Simulation summary

compound	space group	system	method	remark	result	measured
NNi4	Pm-3m	-	LAK	-	heat of formation 0.1 eV per atom	-
beta-Sn	-	[100] axis strained uniaxially by +1.5%	SevenNet-l3i5 (machine-learned potential)	-	cell volume per atom 29 A^3/atom	unstrained Sn (I41/amd): volume = 27.06 Å³/atom (298 K, diffraction)
ordered Ga0.5Al0.5P	P3m1	+2.4% shear, axes [1-100] and [0001]	r²SCAN	-	E_strain 1.602 meV atom⁻¹; shear stress σ_s 1.050 GPa	-
Co9Cu2Pd	Immm	-	MACE-MPA-0 (machine-learned potential)	-	cell volume per atom 12 A^3/atom	-
Al4NP3	Amm2	-	PBEsol	-	cell volume per atom 18 A^3/atom	-
ordered AlAs0.4P0.6	R3m	under biaxial strain of +1.5% in the (0001) plane	r²SCAN	-	E_strain 5.574 meV atom⁻¹; mean biaxial stress (tension positive) 2.715 GPa	-
Al2O6SrTi	R-3	constrained to the BaAl2TiO6 lattice	HSE06	-	computed band gap 5.0 eV	-
Cl3I3InNa3	P1	-	PBEsol	-	bulk modulus 18 GPa	-
C6HfNbSi4	Cm	-	SCAN+rVV10	-	computed band gap 0.0 eV	-
GaAl2In2BAs6	Cm	-	PET-OMat-S+D3(BJ) (machine-learned potential)	-	cell volume per atom 23 A^3/atom	-
AlAsGa2Sb2	P3m1	+2.25% strain along [0001], no Poisson relaxation	PET-OMat-S (machine-learned potential)	-	E_strain 4.498 meV atom⁻¹; uniaxial tensile stress (negative in compression) 2.231 GPa	-
GaGeInN4Zn	Pm	constrained to the ZnInGaSnN4 lattice	PET-OMAD-S (machine-learned potential)	-	minimum optical phonon frequency ω_min at the Γ point (imaginary modes negative) 105.0 cm⁻¹	-
CuGa3Sb2Te2	P-4m2	-	PET-OMAD-S (machine-learned potential)	-	minimum optical phonon frequency ω_min at the Γ point (imaginary modes negative) 46.60 cm⁻¹	-
GeS2	I-42d	external pressure of 6 GPa	r²SCAN	-	relative change in volume ΔV/V_0 -16.40 %	-
scheelite-type AsO4Y	-	-	HSE06	without LO-TO splitting	maximum zone-center phonon frequency (no LO-TO splitting) 846 cm⁻¹	AsO4Y (I41/amd): highest zone-centre phonon = 896 cm⁻¹ (Raman)
CCdHf2	R3m	-	MACE-MPA-0 (machine-learned potential)	-	cell volume per atom 18 A^3/atom	-